First-principles data

| Formula | Space group | Case | experiment | Theory | Remark | Result |
|---|---|---|---|---|---|---|
| Hf4ZnGaN2 | P-6m2 | Cd substituting for Zn, 1 in 4 | - | GGA-PBEsol | - | energy of substitution 0.2 eV |
| B3P2As | Pmm2, No. 25 | Be(B) defect (site 2 of 4), 1/12 substitution | - | r²SCAN | - | calculated widest band gap in the vicinity of the Fermi level 1.132 eV; calculated E_LUMO − E_HOMO 0.000 eV |
| Pt2Ti | Immm, No. 71 | (0 1 0) face, 7.5 Å thick layer | - | r²SCAN | - | work function 4.5 eV |
| RhTaZr2 | P4/mmm, No. 123 | (1 1 0) face, 4.6 Å thick layer | - | HSE | doubtful: it includes the strain energy of another functional's geometry | γ_surf 1.8 J/m^2 |
| Ti2CSb | R-3m, No. 166 | (11-20) face, 6.4 Å thick layer | - | rev-vdW-DF2 | doubtful: it includes the strain energy of another functional's geometry | γ_surf 1.8 J/m^2 |
| MnGaGe | I4/mmm | - | MnGaGe (P4/nmm): net moment 0.553 μB/atom (at 4.2 K, from the saturation magnetisation) | HSE | - | total magnetic moment per atom 1.2 Bohr magnetons per atom |
| PtZr2Ge | - | (010)-oriented film, ~8 Å thick, indexed on the ordered crystal's axes, outermost Pt replaced by Au | - | r²SCAN | - | DOS near EF (about ±0.2 eV) 0.798 states/eV per atom |
| La2RuSi | R3m | neutral B interstitial, 28-atom cell | - | r²SCAN | doubtful: the average over energy may be far from the value at the Fermi level itself, and can even change the other way | DOS near EF (about ±0.4 eV) 0.903 states/eV per atom |